Computed values

| compound | symmetry | case | method | remark | atomic volume [Å3/atom] | expt. |
|---|---|---|---|---|---|---|
| Fe3Pt12Al | P4/mmm, tetragonal | (001) in-plane biaxial strain of +2.25% | DFT (PBEsol) | - | 14.6 | - |
| Mg2ZnBN3 | P63/mmc | -2.25% biaxial strain in the (0001) plane | PET-OMat-S (machine-learned potential) | - | 12.0 | - |
| La8P3NS3 | R-3m, rhombohedral | (10-10) in-plane biaxial strain of +2% | PET-OMat-S (machine-learned potential) | - | 27.9 | - |
| Bi2Te3 | Fdd2, orthorhombic | (100) in-plane biaxial strain of +2% | GFN1-xTB (tight binding) | doubtful: it relaxed to a cell whose proportions differ from the given one's by over 8% | 29.5 | unstrained Bi2Te3 (R-3m): volume 33.87 Å³/atom (diffraction) |
| Zr3AlN | Cmcm, orthorhombic | +1% uniaxial deformation along [010] | PET-OMAD-S (machine-learned potential) | - | 17.2 | - |
| TaNbPd6 | P-6m2 | -2% biaxial strain in the (11-20) plane | r2SCAN meta-GGA | - | 14.9 | - |
| Al2SSeTe | P1, triclinic | - | PET-OMat-S (machine-learned potential) | - | 27.5 | - |
| FeCoMn | Pnma, orthorhombic | -1% uniaxial deformation along [010] | HSE12s | - | 10.1 | - |
| Hf4C2GeZn | P-6m2, hexagonal | - | optB88-vdW | - | 16.3 | - |
| ordered Ge0.875Si0.125 | Cm, monoclinic | - | r2SCAN meta-GGA | - | 22.4 | - |
| Ru4CoAu4 | I4/mmm, tetragonal | (100) in-plane biaxial strain of -2.4% | HISS | doubtful | 15.6 | - |
| MgHfPtZn | P42/mmc, tetragonal | - | HSEsol+SOC | - | 16.7 | - |